hambergite (Be2(BO3)(OH)): calculated and measured properties

### Volume
| source | value | notes |
|---|---|---|
| HSEsol | 8.05 Å³/atom | calculated |
| r2SCANh | 8.15 Å³/atom | calculated |
| HSE06+D3 | 8.03 Å³/atom | calculated |
| r²SCAN | 8.19 Å³/atom | calculated |
| r2SCAN0 | 8.06 Å³/atom | calculated |
| GGA-PBEsol | 8.19 Å³/atom | calculated |
| r2SCAN+D3 | 8.06 Å³/atom | calculated |
| PBE0 | 8.27 Å³/atom | calculated |
| HSE | 8.28 Å³/atom | calculated |
| RPBE | 8.88 Å³/atom | calculated |
| revPBE | 8.8 Å³/atom | calculated |
| GGA-PBE | 8.51 Å³/atom | calculated |
| r2SCAN+rVV10 | 8.07 Å³/atom | calculated |
| DFT-LDA | 7.81 Å³/atom | calculated |
| lab | 8.26 Å³/atom | diffraction |
| lab | 8.27 Å³/atom | diffraction |

### Density
| source | value | notes |
|---|---|---|
| r²SCAN | 2.38 g/cm³ | calculated |
| r2SCAN+rVV10 | 2.41 g/cm³ | calculated |
| lab | 2.36 g/cm³ | hambergite, orthorhombic |
| lab | 2.35 g/cm³ | hambergite, 298 K |